First-principles data

At the r2SCAN+rVV10 level, monoclinic PbF3(11-2) (P2/c, no. 13) shows a semilocal ionisation potential IP = E_vac − EV of 8.63 eV and an E_vac − E_CBM (semilocal DFT) of 6.11 eV.
According to r2SCAN+rVV10, chalcopyrite cadmium tin diarsenide (NM calculation) has a theoretical density of 5.65 g/cm^3, an E_coh per atom of 2.91 eV/atom and a DOS at EF of 0.001 per eV per atom. In the lab, CdSnAs2 (chalcopyrite, I-42d) shows a density of 5.72 g/cm³.
At the r2SCAN+U level, triclinic Sr4MgV3O13 (P-1, no. 2) shows a theoretical density of 3.89 g/cm^3 and a ΔE vs. competing phases of 75 meV atom⁻¹.
According to r2SCAN meta-GGA, orthorhombic BaTiO2(O2) (Pna21, no. 33) has an enthalpy of formation of -2.72 eV/atom.
According to r2SCAN+rVV10, monoclinic As2SeS2 (P21/c, no. 14) has a theoretical density of 4.04 g/cm^3, a ΔE vs. competing phases of 20 meV atom⁻¹ and an E_coh per atom of 3.15 eV/atom.
According to G₀W₀@r2SCAN, monoclinic PbSn(PO4)2 (P21/c, no. 14) has a calculated G₀W₀ quasiparticle band gap of 6.94 eV.
According to r2SCAN meta-GGA, RhAl (Pnma) has a lowest E_f (antisite pair) of 1.66 eV.
According to HSE06 hybrid DFT, ilmenite magnesium metastannate has an enthalpy of formation of -2.13 eV/atom.
At the r2SCAN meta-GGA level, orthorhombic W2Co5Ni (Amm2, no. 38) shows a magnetization M of 0.00 Bohr magnetons per atom.
At the r2SCAN meta-GGA level, tetragonal CaZr2WO8 (I-42m, no. 121) shows a magnetization M of 0.00 Bohr magnetons per atom.
According to r2SCAN meta-GGA, the (100) surface of Lu6Fe4Pd5 (Cmmm) has a γ_surf of 1.56 J m⁻².
At the r2SCAN meta-GGA level, trigonal HgAl2S3 (P-3m1, no. 164) shows an enthalpy of formation of -1.00 eV/atom.
According to r2SCAN+rVV10, cubic NaCaSb (F-43m, no. 216) has an enthalpy of formation of -0.94 eV/atom.
At the r2SCAN meta-GGA level, the (201) surface of Ca24Mg7PdO32 (C2/m) shows a γ_surf of 0.72 J m⁻².
At the HSE06 hybrid DFT level, Tl4Sr5O7 (C2/m) shows a calculated direct gap Eg^dir of 2.93 eV and a theoretical density of 6.97 g/cm^3.
At the r2SCAN meta-GGA level, orthorhombic LaYCo (Immm, no. 71) shows a theoretical density of 5.84 g/cm^3, a ΔE vs. competing phases of 71 meV atom⁻¹, an E_coh per atom of 4.27 eV/atom and a DOS at EF of 0.70 per eV per atom.
According to r2SCAN, from the Fermi surface, orthorhombic Zr5TaNi6 (Amm2, no. 38) has an average plasma frequency of 2.85 eV.
At the PBE0 level, CaMgW2O8 (P21/c) shows a V/N of 15.4 Å3/atom.
According to HSE06 hybrid DFT, CaZnAl2GeTe3 (P21) has a calculated direct gap Eg^dir of 1.53 eV, a theoretical density of 4.15 g/cm^3 and a ΔE vs. competing phases of 116 meV atom⁻¹.
At the r2SCAN meta-GGA level, trigonal Y3CuSb3 (P3m1, no. 156) shows an enthalpy of formation of -1.12 eV/atom.
At the r2SCAN meta-GGA level, the (211) facet of cubic barium lithium fluoride (LiBaF3) (Pm-3m, no. 221) shows a γ_surf of 0.72 J m⁻².
According to r2SCAN meta-GGA, Sr2PdSe (R-3m) has a magnetization M of 0.00 Bohr magnetons per atom.
According to vdW-DF-cx, rhombohedral BaSrIr (R-3m, no. 166) has a magnetization M of 0.00 Bohr magnetons per atom.
At the r2SCAN meta-GGA level, calcium ferrite-type CaAl2O4 (Pnma, no. 62) shows a V/N of 9.4 Å3/atom. Experiment gives CaAl2O4 (P21/c) a volume of 12.73 Å³/atom (diffraction).